Calculated properties

SnS2 in Fd-3m was studied in DFT-HSE06, where its theoretical least direct gap equals 2.20 eV, its theoretical band gap with spin-orbit coupling equals 2.07 eV and its theoretical least direct gap with spin-orbit coupling equals 2.18 eV. Measurements on SnS2 (P-3m1) find a smallest direct gap of 2.88 eV (optical measurement) and a band gap of 2.2 eV (n-type).
Ca2CoB2O6 in C2/m was studied in DFT-HSE06, where its theoretical least direct gap equals 4.79 eV.
C8H7ClO2 in P21/c was studied in DFT-HSE06, where its theoretical least direct gap equals 5.28 eV and its theoretical band gap with spin-orbit coupling equals 5.28 eV.
Pt3TeO8 in P63mc was studied in DFT-HSE06, where its theoretical least direct gap equals 1.57 eV, its theoretical band gap with spin-orbit coupling equals 1.41 eV and its theoretical least direct gap with spin-orbit coupling equals 1.57 eV.
LiCa3Si2N5 in C2/c was studied in DFT-HSE06, where its theoretical least direct gap equals 3.66 eV and its theoretical band gap with spin-orbit coupling equals 3.66 eV.
Within DFT-HSE06, GaMgKF6 in Imma is found to have a theoretical least direct gap of 8.05 eV and a theoretical band gap with spin-orbit coupling of 7.91 eV.
Within r2SCAN+rVV10, K2SmYS4 in P2/m (remark: 4f levels left out) is found to have a theoretical least direct gap of 2.59 eV.
Ca2Sb2O5 in Pnma was studied in DFT-r2SCAN, where its theoretical least direct gap equals 2.45 eV and its theoretical band gap with spin-orbit coupling equals 2.21 eV.
Within r2SCAN+rVV10, HfK2Sb2O6 in P-3m1 is found to have a theoretical least direct gap of 3.85 eV and a theoretical band gap with spin-orbit coupling of 3.20 eV.
Within DFT-HSE06, TiWP3O12 in R3c is found to have a theoretical least direct gap of 1.73 eV.
K2U2HfTe6 in C2/m was studied in DFT-HSE06, where its theoretical least direct gap equals 0.79 eV.
marcasite-type FeSe2 in Pnnm was studied in DFT-HSE06, where its theoretical least direct gap equals 2.20 eV and its theoretical band gap with spin-orbit coupling equals 1.57 eV. Measurements on FeSe2 (Pnnm) find a band gap of 1.0 eV (orthorhombic).
Within DFT-HSE06, B1 CsH is found to have a theoretical least direct gap of 3.22 eV and a theoretical band gap with spin-orbit coupling of 3.22 eV. In the lab, CsH (Fm-3m) shows a band gap of 4.4 eV (at zero pressure).
Within DFT-HSE06, C7H6ClNO2 in P-1 is found to have a theoretical least direct gap of 4.62 eV and a theoretical band gap with spin-orbit coupling of 4.62 eV.
Within DFT-HSE06, AgFe2Br8 in C2/m is found to have a theoretical least direct gap of 0.81 eV.
WK2Br2Cl4 in I4/m was studied in DFT-HSE06, where its theoretical least direct gap equals 1.51 eV.
PN4H8Cl in Pbcn was studied in DFT-HSE06, where its theoretical least direct gap equals 6.51 eV and its theoretical band gap with spin-orbit coupling equals 6.50 eV.
Within DFT-r2SCAN, TcRb2H9 in P-62m is found to have a theoretical least direct gap of 5.41 eV.
Rb2Pu2SnSe6 in C2/m was studied in DFT-HSE06, where its theoretical least direct gap equals 0.99 eV.
TaTiAcO6 in C2 was studied in DFT-r2SCAN, where its theoretical least direct gap equals 4.00 eV and its theoretical band gap with spin-orbit coupling equals 3.89 eV.
Within DFT-HSE06, V2KS3 in Cmcm is found to have a theoretical least direct gap of 0.66 eV.
Within GW (G0W0 from r2SCAN), Sr3In2P4 in Pnnm is found to have a theoretical least direct gap of 1.54 eV, a quasiparticle weight at valence top of 0.75, a quasiparticle weight at conduction bottom of 0.78, a theoretical band gap with spin-orbit coupling of 1.53 eV and a theoretical least direct gap with spin-orbit coupling of 1.53 eV.
Within GW (G0W0 from r2SCAN), defect chalcopyrite In2ZnSe4 is found to have a theoretical least direct gap of 2.22 eV, a quasiparticle weight at valence top of 0.77, a quasiparticle weight at conduction bottom of 0.80, a theoretical band gap with spin-orbit coupling of 2.09 eV and a theoretical least direct gap with spin-orbit coupling of 2.09 eV. When it is measured, the smallest direct gap is 1.82 eV (thiogallate, 300 K, optical) and the band gap is 1.82 eV (defect chalcopyrite, 298 K).
MnAg2F5 in C2/c was studied in DFT-HSE06, where its theoretical least direct gap equals 3.69 eV.
MgCu2F8 in P21/c was studied in DFT-r2SCAN, where its theoretical least direct gap equals 1.22 eV.
C6H5FeO5S in C2/c was studied in r2SCAN+rVV10, where its theoretical least direct gap equals 2.47 eV.
Within DFT-HSE06, IrGdSr2O6 in C2/m is found to have a theoretical least direct gap of 0.95 eV.
K2LiPdF6 in I4/mmm was studied in DFT-HSE06, where its theoretical least direct gap equals 2.69 eV.
Within r2SCAN+rVV10, Cu2PbCs2Cl6 in C2/m is found to have a theoretical least direct gap of 2.17 eV and a theoretical band gap with spin-orbit coupling of 1.79 eV.
AuCrS2O8 in C2/m was studied in DFT-HSE06, where its theoretical least direct gap equals 3.53 eV and its theoretical band gap with spin-orbit coupling equals 3.24 eV.
CsSH in I4/m was studied in GW (G0W0 from r2SCAN), where its theoretical least direct gap equals 5.94 eV, its quasiparticle weight at valence top equals 0.78, its quasiparticle weight at conduction bottom equals 0.84, its theoretical band gap with spin-orbit coupling equals 5.94 eV and its theoretical least direct gap with spin-orbit coupling equals 5.94 eV.
ReK2OBr5 in I4mm was studied in DFT-HSE06, where its theoretical least direct gap equals 2.20 eV, its theoretical band gap with spin-orbit coupling equals 2.11 eV and its theoretical least direct gap with spin-orbit coupling equals 2.23 eV.